First-principles data

crystal & symmetry & case & theory & result & lab value \\
\hline
hexagonal Mg₃S₂Se & P6̄m2, no. 187 & - & GW (G₀W₀@PBE) & calculated band-gap energy 3.1 eV & - \\
tetragonal NaO₃Ta & - & - & PET-OMAD-S+D3(BJ) (machine-learned potential) & single-crystal elastic constant C44 84.50 GPa; isotropic Poisson ratio (VRH) 0.198; isotropic aggregate V_P 6.453 km/s; S-wave velocity of the polycrystalline material 3.961 km/s; Debye temperature (elastic) 573.9 K & - \\
tetragonal CuO₂Sn & P4mm, no. 99 & P = 3 GPa & LDA (VWN) & density of states within about 0.2 eV of the Fermi energy 0.476 states/eV per atom; mean magnitude of the group velocity on the Fermi surface 3.310 10⁵ m/s & - \\
trigonal Ag₃AsLi₃P & P3m1, no. 156 & - & DFT-PBEsol & volume 16 Å³ per atom & - \\
cubic Au₃Cu & Pm3̄m, no. 221 & - & DFT-PBE & mean magnitude of the group velocity on the Fermi surface 8.998 10⁵ m/s & - \\
galena (PbS) & Fm3̄m, no. 225 & - & DFT-PBEsol & volume 26 Å³ per atom & volume 25.86 Å³/atom (120 K, diffraction) \\
monoclinic CoNaO₈W₂ & P2/c, no. 13 & - & PBE+U & lattice parameter a 10.00 Å; unit cell dimension b 5.761 Å; cell parameter along the c axis 5.092 Å; angle β between the conventional lattice vectors a and c 90.90 ° & - \\
FeSi-type RuSi & - & - & DFT-PBE & volume 13 Å³ per atom & - \\
orthorhombic O₄TiW & Cmmm, no. 65 & +1.2% [001] uniaxial strain & DFT-PBE & volume 11 Å³ per atom & - \\
Sr5Bi3 & P63/mcm & +2.25% uniaxial strain along [1-100] & DFT (r2SCAN) & density of states within about 0.4 eV of the Fermi energy 0.277 states/eV per atom & - \\
W2Mo2Se3Te5 & Pm & - & DFT (LDA) & density of states within about 0.4 eV of the Fermi energy 0.309 states/eV per atom & - \\
monoclinic GePt₄Si₃ & Pm, no. 6 & - & DFT (LDA) & E_f -0.7 eV atom⁻¹ & - \\
tetragonal LuO₄Ta & P4̄m2, no. 115 & - & rSCAN & calculated smallest valence-to-conduction band gap at the same k-point 3.073 eV & - \\
tetragonal BrCl₅K₂Os & I4mm, no. 107 & - & RPBE & volume 31 Å³ per atom & - \\
CuCr2S4 & P2/m & - & DFT-PBE & shortest distance between copper and a neighbouring atom 2.414 Å & - \\
monoclinic As₂SeTe₂ & C2/m, no. 12 & - & PBE+D3(BJ) & volume 26 Å³ per atom & - \\